Computed values

1. tetragonal ordered Mg0.2Cd0.8O (space group I-4): hybrid DFT (HSE06) theoretical energy band gap 1.6 eV
2. cubic V6IrGa (space group Pm-3): hybrid DFT (HSE06) formation enthalpy -0.4 eV per atom
3. monoclinic indium(III) oxide (space group C2/m): DFT-PBEsol wavenumber of the lowest-lying optical phonon at the Brillouin zone centre (negative if imaginary) 63.54 1/cm
4. Zn2MgAl2 (space group I4/mmm): MS-B86bl average DOS within approximately ±0.2 eV of the Fermi level 0.276 states/eV per atom
5. monoclinic RbNaZnS2 (space group C2/c): r2SCAN+D3(BJ)-ATM mean clamped-ion dielectric constant 3.717, n_avg (long-wavelength limit, mean over directions) 1.928
6. rhombohedral ScZn3GaO6 (space group R3m): DSH theoretical energy band gap 4.7 eV
7. hexagonal lithium fluoride (space group P63/mmc): PBE0 theoretical energy band gap 10.7 eV; vs experimental value: LiF (Fm-3m): band gap = 13.7 eV (single crystal, direct)
8. tetragonal YAuZn2Ga (space group I-4m2): DFT (LDA) average DOS within approximately ±0.2 eV of the Fermi level 0.488 states/eV per atom
9. Na2HgO2 (space group I4/mmm), -1.5% uniaxial strain along [100]: PET-OMAD-S+D3(BJ) (machine-learned potential) atomic volume 15 Å³ per atom; vs experimental value: unstrained Na2HgO2 (I4/mmm): volume = 15.49 Å³/atom (diffraction)
10. trigonal Cd2HgS2Te (space group P3m1): vdW-DF-cx theoretical energy band gap 0.0 eV
11. trigonal ordered Ga0.25Al0.75As0.75Sb0.25 (space group P3m1), -1.2% equibiaxial strain in (0001): hybrid DFT (HSE06) theoretical direct gap E_g,dir 0.954 eV, total energy per atom referenced to zero strain 3.508 meV/atom, average in-plane normal stress (+ tensile, − compressive) -1.950 GPa
12. In2Ga2P2SbAs (space group P2): DFT-PBEsol v_L (polycrystal) 4.523 km/s, transverse sound velocity v_t of the polycrystalline aggregate 2.512 km/s, Debye characteristic temperature from elastic data 283.4 K
13. orthorhombic InGaAlAs3 (space group C2221): PET-OMAD-S+D3(BJ) (machine-learned potential) G_H 31.07 GPa, E_Hill 80.56 GPa, Poisson's ratio ν_H in the Hill approximation 0.296, Vickers hardness predicted by an empirical model 4.692 GPa, v_L (polycrystal) 4.593 km/s, transverse sound velocity v_t of the polycrystalline aggregate 2.471 km/s
14. rhombohedral Al4BAs3Bi2 (space group R3m), using the Al4BAs3Sb2 cell parameters: DFT (r2SCAN) mean nearest-neighbour (NN) spacing 2.408 Å, ⟨d⟩ from the Bi site to its 4 NNs 2.629 Å
15. orthorhombic BaIn2 (space group Imma), -1.5% equibiaxial strain in (001): DFT (LDA) average DOS within approximately ±0.2 eV of the Fermi level 0.280 states/eV per atom
16. tetragonal AgCdSn (space group I4mm): DFT-PBEsol average DOS within approximately ±0.2 eV of the Fermi level 0.377 states/eV per atom, C11 90.89 GPa, C12 54.67 GPa, C13 59.11 GPa, C33 95.01 GPa, C44 -0.48 GPa
17. orthorhombic ordered SrMgSi0.5Ge0.5 (space group Pmc21): LDA+U theoretical energy band gap 0.0 eV
18. zinc-blende magnesium selenide (space group F-43m): DFT-PBEsol (remark: without LO-TO splitting) highest-frequency Γ mode without LO–TO splitting 271 1/cm
19. CuSbTe (space group C2/c): DFT (r2SCAN) (remark: doubtful: two programs disagree under PBEsol) lattice constant a 11.71 Å, length of lattice vector b 4.449 Å, c 12.38 Å
20. orthorhombic Ca2Rh2Mg (space group Immm): hybrid DFT (HSE06) (remark: without LO-TO splitting) highest-frequency Γ mode without LO–TO splitting 303 1/cm
21. Mg3ZnTe4 (space group Pmm2): PET-MAD-S 1.6 (machine-learned potential) max. Γ phonon freq. (computed cell) 284.0 1/cm
22. chalcopyrite ZnGeSb2, -3% equibiaxial strain in (001): PET-OMAD-S (machine-learned potential) (remark: without LO-TO splitting) highest-frequency Γ mode without LO–TO splitting 227 1/cm
23. hexagonal ordered Mg0.75Zn0.25O (space group P-6m2), uniaxial strain ε = +1% along [11-20]: DFT (r2SCAN) direction-averaged lattice contribution to the thermal conductivity at 300 K 29.46 W/m·K, κ_L (⊥ c, 300 K) 27.54 W/m·K, κ_L,c(300 K) 33.30 W/m·K, directionally averaged lattice thermal conductivity at 300 K without isotope scattering 30.71 W/m·K
24. monoclinic Na2AsInTe4 (space group P2/m): hybrid DFT (HSE06) theoretical direct gap E_g,dir 0.854 eV
25. monoclinic CdPt2Si2 (space group C2/m), using the MgPt2Si2 cell parameters: DFT-PBEsol theoretical energy band gap 0.0 eV
26. LiIrTe2 (space group P63/mmc): DFT (r2SCAN) harmonic average of the effective mass of holes over crystal directions 0.501 m_e
27. Cd3SnSe4 (space group I-42m): DFT-PBEsol formation enthalpy -0.4 eV per atom
28. tetragonal ZrPt8 (space group I4/mmm): DFT (r2SCAN) average DOS within approximately ±0.4 eV of the Fermi level 0.805 states/eV per atom
29. Ti3ZnC2 (space group P63/mmc): DFT (r2SCAN) atomic volume 13 Å³ per atom
30. orthorhombic Y2Pt2Sn (space group Immm): HSE12s theoretical energy band gap 0.0 eV
31. tetragonal Ba2IrZnN (space group P4/mmm), uniaxial strain ε = +2% along [110]: rev-vdW-DF2 average DOS within approximately ±0.2 eV of the Fermi level 0.494 states/eV per atom, total energy per atom referenced to zero strain 0.909 meV/atom, uniaxial tensile stress (negative in compression) 0.616 GPa
32. tetragonal Ni2AuSi (space group P4/mmm): hybrid DFT (HSE06) theoretical energy band gap 0.0 eV